First-principles data

compound	symmetry	functional	remark	result	expt.
triclinic C2H8Cl2N4O2Zn	P-1	HSE06	-	calculated smallest direct band-gap energy Eg,dir 6.55 eV; calculated energy gap including spin-orbit interaction 6.45 eV	-
triclinic C9H14O3	P-1	r²SCAN+rVV10	-	calculated smallest direct band-gap energy Eg,dir 3.28 eV	-
orthorhombic TlBa2YS5	Cmc21	r²SCAN+rVV10	-	calculated smallest direct band-gap energy Eg,dir 1.11 eV; calculated energy gap including spin-orbit interaction 1.09 eV	-
monoclinic SnP2O7 (stannic pyrophosphate)	P21/c	HSE06	-	calculated smallest direct band-gap energy Eg,dir 6.30 eV; calculated energy gap including spin-orbit interaction 6.25 eV; calculated min. direct gap (incl. SOC) 6.30 eV	-
CmAt2	R3m	HSE06	-	calculated smallest direct band-gap energy Eg,dir 1.60 eV; calculated energy gap including spin-orbit interaction 0.63 eV	-
monoclinic FeAs4	C2/c	HSE06	-	calculated smallest direct band-gap energy Eg,dir 1.53 eV; calculated energy gap including spin-orbit interaction 1.36 eV	-
monoclinic Na2SmTbSe4	P2/m	HSE06	4f levels left out	calculated smallest direct band-gap energy Eg,dir 2.55 eV	-
hexagonal La3FeAlS7	P63	HSE06	-	calculated smallest direct band-gap energy Eg,dir 2.89 eV	-
monoclinic CaP3 (calcium triphosphide)	C2/m	HSE06	-	calculated smallest direct band-gap energy Eg,dir 1.27 eV; calculated energy gap including spin-orbit interaction 0.95 eV	-
monoclinic BaGeSe3	C2/m	r²SCAN+rVV10	-	calculated smallest direct band-gap energy Eg,dir 1.60 eV	-
CsRa2Cr2F11	I4/mmm	HSE06	-	calculated smallest direct band-gap energy Eg,dir 5.91 eV; calculated energy gap including spin-orbit interaction 5.86 eV	-
rhombohedral Sr7Y6SF30	R-3	HSE06	-	calculated smallest direct band-gap energy Eg,dir 6.75 eV; calculated energy gap including spin-orbit interaction 6.73 eV	-
α-hydrogen iodate	-	HSE06	-	calculated smallest direct band-gap energy Eg,dir 4.53 eV; calculated energy gap including spin-orbit interaction 4.27 eV; calculated min. direct gap (incl. SOC) 4.36 eV	-
rhombohedral Li7N2Cl	R-3m	HSE06	-	calculated smallest direct band-gap energy Eg,dir 2.59 eV; calculated energy gap including spin-orbit interaction 2.49 eV	-
CrTaO5	Pnma	HSE06	-	calculated smallest direct band-gap energy Eg,dir 1.31 eV	-
monoclinic LiMn2O4 (lithium manganese(III,IV) oxide)	C2/m	HSE06	-	calculated smallest direct band-gap energy Eg,dir 2.38 eV	LiMn2O4 (Fd-3m): band gap 1.2 eV
rhombohedral BaZr(BO3)2 (barium zirconium borate)	R-3	HSE06	-	calculated smallest direct band-gap energy Eg,dir 6.06 eV; calculated energy gap including spin-orbit interaction 6.05 eV	-
KHgTlTe	F-43m	HSE06	-	calculated smallest direct band-gap energy Eg,dir 1.64 eV; calculated energy gap including spin-orbit interaction 1.06 eV; calculated min. direct gap (incl. SOC) 1.06 eV	-
YICl	C2/m	HSE06	-	calculated smallest direct band-gap energy Eg,dir 1.16 eV; calculated energy gap including spin-orbit interaction 1.01 eV	-
monoclinic Y2O2(SO4) (yttrium oxysulphate)	C2/c	HSE06	-	calculated smallest direct band-gap energy Eg,dir 7.05 eV; calculated energy gap including spin-orbit interaction 6.97 eV	-
orthorhombic Rb3K4O2I3	Immm	r²SCAN+rVV10	-	calculated smallest direct band-gap energy Eg,dir 1.29 eV; calculated energy gap including spin-orbit interaction 1.29 eV	-
monoclinic La2WO6	P2/c	HSE06	-	calculated smallest direct band-gap energy Eg,dir 4.76 eV; calculated energy gap including spin-orbit interaction 4.68 eV; calculated min. direct gap (incl. SOC) 4.71 eV	-
monoclinic KCoSnO4	P2/m	HSE06	-	calculated smallest direct band-gap energy Eg,dir 4.41 eV; calculated energy gap including spin-orbit interaction 4.23 eV	-
hexagonal Rb2HfGe3O9	P63/m	HSE06	-	calculated smallest direct band-gap energy Eg,dir 5.71 eV; calculated energy gap including spin-orbit interaction 5.53 eV; calculated min. direct gap (incl. SOC) 5.70 eV	-
orthorhombic Ca2Mn2O5	Pbam	HSE06	-	calculated smallest direct band-gap energy Eg,dir 3.48 eV	-
Cu4NiGe2S7	C2	HSE06	-	calculated smallest direct band-gap energy Eg,dir 1.31 eV	-
orthorhombic Pb4PoS3	Amm2	HSE06	-	calculated smallest direct band-gap energy Eg,dir 0.78 eV; calculated energy gap including spin-orbit interaction 0.00 eV	-
rhombohedral Rb3(CO3)F	R-3c	HSE06	-	calculated smallest direct band-gap energy Eg,dir 5.39 eV; calculated energy gap including spin-orbit interaction 5.40 eV	-
orthorhombic K2ZnCl4 (dipotassium tetrachlorozincate)	Pna21	r²SCAN+rVV10	-	calculated smallest direct band-gap energy Eg,dir 5.13 eV	-
triclinic Na2LiNi3O6	P-1	HSE06	-	calculated smallest direct band-gap energy Eg,dir 2.28 eV	-
trigonal NaTlNbCl6	P-31c	r²SCAN+rVV10	-	calculated smallest direct band-gap energy Eg,dir 0.26 eV; calculated energy gap including spin-orbit interaction 0.25 eV	-
monoclinic KCaMnCl6	C2/c	HSE06	-	calculated smallest direct band-gap energy Eg,dir 1.87 eV	-